Simulation summary

Cs₂ZrCl₆ in P-3m1, no. 164, +1.5% uniaxial strain along [1-100], other dimensions held
functional: PBEsol
calculated lowest direct band-gap energy E_dir: 3.650 eV
expt.: Cs2ZrCl6 (Fm-3m): optical gap = 4.77 eV (nanostructure, UV-visible absorption onset)

3C-SiC, +1.5% shear strain between [110] and [001]
functional: DD-PBE0
calculated lowest direct band-gap energy E_dir: 5.617 eV
expt.: unstrained SiC (cubic, F-43m): smallest direct gap = 6.0 eV (300 K)

ordered MgSe₀.₅Te₀.₅ in P3m1, no. 156
functional: B1WC
calculated lowest direct band-gap energy E_dir: 2.620 eV

CsInW₂O₈ in P-3m1, no. 164, -3% biaxial strain in the (10-10) plane
functional: GLLB-SC
calculated lowest direct band-gap energy E_dir: 7.232 eV

wurtzite BeO
functional: TASK
calculated lowest direct band-gap energy E_dir: 9.901 eV
expt.: band gap = 10.6 eV

LiScNiPb in F-43m, no. 216
functional: DD-RSH-CAM
calculated lowest direct band-gap energy E_dir: 0.865 eV

ordered Ge₀.₂₅Si₀.₇₅C in P-4m2, no. 115, +3% uniaxial strain along [001], other dimensions held
functional: HISS
calculated lowest direct band-gap energy E_dir: 2.932 eV

PbSe in P4/nmm, no. 129
functional: HISS
calculated lowest direct band-gap energy E_dir: 1.188 eV
expt.: PbSe (rocksalt, Fm-3m): smallest direct gap = 0.29 eV (300 K)

FeSi-type RuSi, +1.5% uniaxial strain along [001]
functional: GLLB-SC
calculated lowest direct band-gap energy E_dir: 0.408 eV
expt.: unstrained RuSi (P213): band gap = 0.31 eV (activated resistivity)

In4GeP2S in I-42m
functional: HSE06
calculated lowest direct band-gap energy E_dir: 1.015 eV

Ga₄NP₃ in P-4m2, no. 115
functional: evGW@r²SCAN
calculated lowest direct band-gap energy E_dir: 1.513 eV

delafossite AgAlO₂ in R-3m, no. 166, +3% shear strain between [0001] and [11-20]
functional: HSE06
calculated lowest direct band-gap energy E_dir: 4.147 eV

Ba₂CaWO₆ in C2/m, no. 12, -1% uniaxial strain along [001]
functional: HSE06
calculated lowest direct band-gap energy E_dir: 4.363 eV
expt.: unstrained Ba2CaWO6 (I4/m): band gap = 3.6 eV (powder, diffuse reflectance)

GeSi₂ in Imma, no. 74, at 4 GPa
functional: HSE06
calculated lowest direct band-gap energy E_dir: 1.510 eV

Sb₂GeO₅ in Cmc2₁, no. 36
functional: r2SCAN
calculated lowest direct band-gap energy E_dir: 2.866 eV

InGa₃As₂Sb₂ in R3m, no. 160, +3% biaxial strain in the (11-20) plane
functional: r²SCAN0+SOC
calculated lowest direct band-gap energy E_dir: 0.508 eV
average in-plane stress (σ_xx + σ_yy)/2 (tensile > 0): 3.840 GPa

ordered Zr₀.₅Ti₀.₅Se₂ in C2/m, no. 12
functional: r2SCAN
remark: doubtful: the gap is so narrow that the bands may be crossed or inverted
calculated lowest direct band-gap energy E_dir: 0.082 eV

SeO2 in P42/mbc, +2.25% shear strain between [110] and [001]
functional: evGW0@PBEsol
calculated lowest direct band-gap energy E_dir: 5.889 eV

ZnHgSe2 in P3m1, on the lattice of CdHgSe2
functional: MN12-SX
calculated lowest direct band-gap energy E_dir: 0.359 eV

BN in P-6m2, no. 187
functional: DD-PBE0
calculated lowest direct band-gap energy E_dir: 6.675 eV
expt.: BN (hexagonal layered, P63/mmc): smallest direct gap = 6.36 eV (film, 300 K, photocurrent excitation spectroscopy)

trigonal Se
functional: r²SCAN+rVV10
calculated lowest direct band-gap energy E_dir: 1.211 eV
expt.: smallest direct gap = 1.95 eV (at an unstated temperature)

InAl₃P₃Sb in Pmm2, no. 25
functional: DD-RSH-CAM
calculated lowest direct band-gap energy E_dir: 1.597 eV

MgCu₂GeSe₄ in I-42m, no. 121, -3% uniaxial strain along [001]
functional: PBEsol
remark: doubtful: the gap is so narrow that the bands may be crossed or inverted
calculated lowest direct band-gap energy E_dir: 0.110 eV

Cs2Li3I5 in C2/m
functional: HSE06
calculated lowest direct band-gap energy E_dir: 5.104 eV

β-V₂O₅ in P2₁/m, no. 11, -2.4% biaxial strain in the (001) plane
functional: LDA
calculated lowest direct band-gap energy E_dir: 1.700 eV
expt.: unstrained V2O5 (Pmmn): smallest direct gap = 2.3 eV (powder, diffuse reflectance)

Mg₂HfTiO₆ in R3, no. 146, -1.5% uniaxial strain along [0001]
functional: HISS
calculated lowest direct band-gap energy E_dir: 6.362 eV

Sn4SSeTe2 in R3m, +1.2% biaxial strain in the (11-20) plane
functional: HSE06
calculated lowest direct band-gap energy E_dir: 0.430 eV

RbCsAg₃AuAs₂ in Cm, no. 8, on the lattice of RbCsAg3AuP2
functional: HISS+SOC
calculated lowest direct band-gap energy E_dir: 1.592 eV

AlAsS₄ in I-4, no. 82
functional: HSE06
calculated lowest direct band-gap energy E_dir: 3.031 eV

BaCuP in I4₁md, no. 109
functional: HSE06
calculated lowest direct band-gap energy E_dir: 0.942 eV

ordered Sn₀.₅Ge₀.₅O₂ in Cmmm, no. 65, +1.5% biaxial strain in the (001) plane
functional: r²SCAN+D3(BJ)
calculated lowest direct band-gap energy E_dir: 1.575 eV

In₃P₂Sb in I-4m2, no. 119
functional: r²SCAN+D3(BJ)
calculated lowest direct band-gap energy E_dir: 0.296 eV